Simulation summary

Within PBEsol, monoclinic Ta₂Nb₅P₇ [C2/m, #12] is found to have a volume of 16 Å³ per atom.
Sc2AlN3 [I4/mmm] (+2% uniaxial strain along [110]) was studied in PBE, where its volume equals 11 Å³ per atom.
Within HSE06, HfSi2O6 [C222] is found to have a calculated band gap of 6.6 eV.
Within PBE, rhombohedral iron sesquisulfide (Fe₂S₃) [R3̄c, #167] (biaxial ε_∥ = -0.8%, (0001) plane) is found to have a lattice constant a of 5.788 Å, a lattice constant c of 14.10 Å, a density of 5.061 g/cm³, a mean distance to the nearest neighbour of 2.239 Å, a shortest distance from Fe to its first shell of neighbours of 2.239 Å and a longest distance from Fe to its first shell of neighbours of 2.253 Å. When unstrained Fe2S3 (phase not stated) is measured, the density is 4.3 g/cm³ (given as specific gravity).
Within PBE, tetragonal Ni₃Fe [I4/mmm, #139] (remark: doubtful: it includes the strain energy of another functional's geometry) is found to have a formation energy of -0.1 eV per atom.
Within PBEsol, tetragonal GeGa₂Te₄ [I4̄m2, #119] is found to have a density of states within about 0.2 eV of the Fermi level of 0.530 states/eV per atom.
tetragonal MgGeO₂ [P4mm, #99] was studied in PBE+D3(BJ), where its hole mass (harmonic mean over directions) equals 1.245 m_e.
trigonal Sc₂Ge₂Te₅ [P3̄m1, #164] (biaxial ε_∥ = -1%, (112̄0) plane) was studied in rev-vdW-DF2 (remark: doubtful), where its mean electron effective mass equals 0.44 electron masses.
monoclinic Pd₇Ga₃ [C2/m, #12] was studied in r2SCAN, where its shortest distance from Ga to its first shell of neighbours equals 2.523 Å and its longest distance from Ga to its first shell of neighbours equals 2.941 Å.
Within LDA, CoNiAl2 [P4/mmm] (at 16 GPa) is found to have a volume of 10 Å³ per atom.
Within r2SCAN, B4 magnesium monosulfide (remark: without LO-TO splitting) is found to have a highest zone-center phonon frequency of 340 cm⁻¹. In the lab, MgS (Fm-3m) shows a highest zone-centre phonon of 240 cm⁻¹ (infrared spectroscopy).
Within PBE, NiAs-type CrTe [P63/mmc] (no spin) is found to have a lattice constant a of 4.215 Å, a lattice constant c of 4.861 Å, a density of 7.976 g/cm³ and a mean distance to the nearest neighbour of 2.575 Å. In the lab, CrTe (NiAs type (B8), P63/mmc) shows a = 3.98, c = 6.21 Å.
trigonal cadmium difluoride (CdF₂) [P3₁21, #152] was studied in PBEsol, where its mean electron effective mass equals 0.34 electron masses. Experimentally, CdF2 (Fm-3m) has an electron mass of 0.4 m_e.
Within PBEsol, rhombohedral ordered Mg₀.₅Cd₀.₅Te [R3m, #160] (biaxial ε_∥ = -1%, (0001) plane) (remark: without LO-TO splitting) is found to have a highest zone-center phonon frequency of 253 cm⁻¹.
tetragonal BaCuRuAs₂ [I4̄m2, #119] (+3% [001] uniaxial strain, lateral dimensions fixed) was studied in PBE, where its mean distance to the nearest neighbour equals 2.668 Å, its shortest distance from Ba to its first shell of neighbours equals 3.496 Å and its longest distance from Ba to its first shell of neighbours equals 4.602 Å.
Within PET-OMat-S (machine-learned potential), orthorhombic copper zinc tin selenide (Cu₂ZnSnSe₄) [Ama2, #40] is found to have a formation energy of -0.3 eV per atom. In the lab, Cu2ZnSnSe4 (I-4) shows a formation enthalpy of -391.91 kJ/mol (298 K, calorimetry from elements).
orthorhombic BaAl₂SnO₆ [Imm2, #44] was studied in rigid-ion Morse (force field) (remark: without LO-TO splitting), where its highest zone-center phonon frequency equals 853 cm⁻¹.
NaCdC12 [P6/mmm] was studied in GFN1-xTB (tight binding) (remark: without LO-TO splitting), where its highest zone-center phonon frequency equals 1427 cm⁻¹.
Within PET-OMat-S (machine-learned potential), Hg4SSe3 [P3m1] is found to have an elastic constant C44 of 13.15 GPa, a Poisson's ratio (Hill average) of 0.345, a longitudinal speed of sound in a polycrystal of 2.897 km/s, a transverse speed of sound in a polycrystal of 1.409 km/s and an elastic Debye temperature of 151.9 K.
A sheet of BiSbSeTe2 was studied in r2SCAN, where its calculated smallest direct gap equals 1.409 eV.
tetragonal LaCr₄C₄ [P4₂/n, #86] was studied in PBE, where its net magnetic moment equals 0.0 μB per atom.
Within rev-vdW-DF2, hexagonal AlBN₂ [P6̄2m, #189] is found to have a calculated band gap of 2.5 eV.
orthorhombic Ca₂In₂O₅ [Ima2, #46] was studied in r2SCAN (remark: doubtful: it includes the strain energy of another functional's geometry), where its formation energy equals -2.4 eV per atom.
Within B3LYP, B4 zinc monoxide ((0001) plane strained biaxially by +3%, remaining dimensions unchanged) is found to have a calculated smallest direct gap of 2.771 eV. In the lab, unstrained ZnO (P63mc) shows a band gap of 3.4 eV (0 K).